GLLB-SC predicts that Cs₂HgCl₄ (P2₁, No. 4) (+0.8% biaxial strain parallel to (010)) has a calculated direct band gap of 5.252 eV. optB88-vdW gives Ru₂PtNi (P3m1, No. 156) (-1.5% biaxial strain parallel to (0001)) an average electron speed at the Fermi level of 3.141 10⁵ m/s, a total energy per atom referenced to zero strain of 9.744 meV/atom and an average in-plane normal stress (+ tensile, − compressive) of -7.827 GPa. GW (G0W0@PBE) gives LaScBi₂O₆ (R3, No. 146) a calculated direct band gap of 4.054 eV. DFT (PBE) gives SnNiPF (P4/mmm) (at 12 GPa) a calculated band-gap energy of 0.00 eV. PET-MAD-S 1.6 (machine-learned potential) predicts that InAl₂P₃ (P3m1, No. 156) has a formation energy from the elements of -0.59 eV/atom. DFT (PBE) gives Ca₂AgSn (Amm2, No. 38) an atomic volume of 28.1 Å^3/atom. rev-vdW-DF2 predicts that WNbS4 (P-6m2) has a DOS within ~0.2 eV of E_F of 0.449 states/eV per atom. PBE+D2 gives AgSbPCl (Amm2, No. 38) (4.5 GPa) a calculated band-gap energy of 0.00 eV. PET-OMat-S (machine-learned potential) gives KSnS₂ (R3̄m, No. 166) an atomic volume of 26.2 Å^3/atom. In experiments on it, the volume is 24.89 Å³/atom (diffraction). PBE+U predicts that Ca₃InCrO₆ (R3̄c, No. 167) has a lattice constant a of 9.341 Å and a lattice parameter c of 11.08 Å. AM05 gives Ti₂NbVS₈ (Pmmm, No. 47) (applied [010]–[100] shear of +3%) a magnetization M of 0.00 Bohr magnetons per atom. r2SCAN meta-GGA predicts that SnS (Fm3̄m, No. 225) (at the lattice parameters of GeS) (remark: doubtful) has an elastic constant C44 of 2.77 GPa. DFT (PBE) predicts that ordered Cd₀.₅Zn₀.₅Te (R3m, No. 160) (uniaxially strained by -1% along [112̄0]) has a CBM effective mass of 0.06 mₑ. WC predicts that AuAg₂NiIn (R3m, No. 160) (remark: doubtful: it includes the strain energy of another functional's geometry) has a formation energy from the elements of 0.12 eV/atom. r2SCAN meta-GGA gives rutile WO₂ a DOS within ~0.2 eV of E_F of 0.297 states/eV per atom, a Voigt–Reuss–Hill shear modulus of 160.0 GPa, an aggregate Young's modulus Y (VRH) of 410.6 GPa, an elastic constant C11 of 463.6 GPa, an elastic constant C12 of 347.5 GPa and an elastic constant C13 of 173.8 GPa. DFT (PBEsol) gives KTi₂CP (P4mm, No. 99) a lattice constant a of 4.030 Å, a lattice parameter c of 6.620 Å, a ρ_calc of 2.747 g/cm³ and an average distance from each atom to its closest neighbor of 2.310 Å.